Sn2CuCo (P-3m1) by PBEsol => ρ × λ (directional average) 9.182 10⁻¹⁶ Ω m², basal-plane resistivity scaling figure of merit (ρ_0λ) 7.448 10⁻¹⁶ Ω m², ρ × λ parallel to the c axis 17.18 10⁻¹⁶ Ω m², Poisson's ratio ν_H in the Hill approximation 0.318, longitudinal wave speed c_L in a polycrystal 4.543 km s⁻¹, S-wave velocity of the polycrystalline material 2.346 km s⁻¹
CaH2CdO2Cl2 (P3m1) by BEEF-vdW => conduction-band effective mass 0.52 m0
Cu3HfSe2S2 (Cmm2) by HSE06 (remark: doubtful: it relaxed to a cell whose proportions differ from the given one's by over 8%) => enthalpy of formation -0.67 eV atom⁻¹
Zn2HgMgSe4 (P3m1) by PET-OMat-S (machine-learned potential) => mean atomic volume 26.2 Å³ per atom
Ba2CN2Br2 (C2/m), (001) in-plane biaxial strain of -1.5%, no out-of-plane cell relaxation by r2SCAN+D4 => energy relative to the unstrained structure 3.819 meV per atom, mean in-plane stress σ_∥ (positive = tensile) -1.606 GPa
Nb3SeTe8 (C2/m), strained +3.38% in shear between [100] and [010] by optB88-vdW => theoretical bandgap energy 0.00 eV
AlNiPtCo2Si (I212121), -1% isotropic strain within the (100) plane by optB88-vdW => theoretical bandgap energy 0.00 eV
MgGa2GeN4 (Pmm2) by PBEsol => theoretical minimum vertical band gap 0.986 eV
BiSnAu (F-43m) by sX-LDA => theoretical bandgap energy 0.00 eV
AgLiPd2Ti2 (Amm2) by WC => enthalpy of formation -0.33 eV atom⁻¹
Cs2RbPF6 (Fm-3m) by HSE12s+SOC (remark: without LO-TO splitting) => highest optical phonon frequency at Γ 491 1/cm
TaRuIrRh (Pmmm) by PBEsol => electron-phonon resistivity at 300 K 10.2 μΩ·cm
Ga3Ru4Mn (R-3m) by r2SCAN+rVV10 (remark: not the ground state) => theoretical bandgap energy 0.00 eV
Zn6CdS7 (R3m) by LDA (remark: doubtful: it includes the strain energy of another functional's geometry) => enthalpy of formation -0.83 eV atom⁻¹
PtV2S4Se2 (P3m1), lattice fixed to that of Sn2PtS4Se2 by LDA => net spin moment 0.25 μ_B/atom
BaIrO2 (Cmcm) by MACE-MPA-0 (machine-learned potential) => mean atomic volume 17.4 Å³ per atom
CuZr2Sc2 (I4/mmm), lattice fixed to that of Sc2Zr2Ag by PBEsol => ρ × λ parallel to the c axis 14.64 10⁻¹⁶ Ω m²
Hg2Ca3SrGe2 (P-4m2) by HSE06 => mean atomic volume 26.9 Å³ per atom
Mg4SnGeO8 (F-43m) by RS-DDH => theoretical bandgap energy 5.62 eV
VTaSi4 (Cm) by WC => theoretical bandgap energy 0.00 eV
Li2ScBiTe4 (P2/m) by optB88-vdW (remark: doubtful: it includes the strain energy of another functional's geometry) => enthalpy of formation -0.88 eV atom⁻¹
V2Cs2TeSSe4 (P1) by N12 (remark: doubtful: it relaxed to a cell whose proportions differ from the given one's by over 8%) => enthalpy of formation -0.75 eV atom⁻¹
RbNaAuBi (Ama2) by r2SCAN+D3(BJ)-ATM => enthalpy of formation -0.43 eV atom⁻¹
B-vanadium(V) oxide (C2/c), +3% isotropic strain within the (010) plane by r2SCAN+D3(BJ)-ATM => theoretical bandgap energy 1.54 eV; vs measured: unstrained V2O5 (orthorhombic Pmmn): optical gap 2.11 eV (powder, 300 K, UV-vis diffuse reflectance)